Simulation summary

Task: estimate the r2SCAN result for FeNi3Si2 [P-6m2].
Answer: density of states within about 0.2 eV of the Fermi energy 0.483 states/eV per atom, spin polarisation near the Fermi level -5.39 % and max. atomic spin moment ms 1.818 μB

Task: estimate the optB88-vdW result for In2 Ni5 Pd1 [I4/mmm].
Answer: density of states within about 0.2 eV of the Fermi energy 1.027 states/eV per atom, spin polarisation near the Fermi level -45.95 % and max. atomic spin moment ms 0.276 μB

Q: What does r2SCAN give for Ni4 Ti3 [I4/mmm]?
A: The average volume per atom is 13 Å^3/atom.
Experiment gives Ni4 Ti3 (R-3) a volume of 13.03 Å³/atom (293 K, diffraction).

Task: estimate the r2SCAN result for Al4 Ir1 Ni2 Ru1 [Pmm2].
Answer: unit cell dimension a 2.983 angstrom, unit-cell parameter b 4.113 angstrom, c 8.223 angstrom, density 8.537 g/cm3 and mean nearest-neighbor separation 2.504 angstrom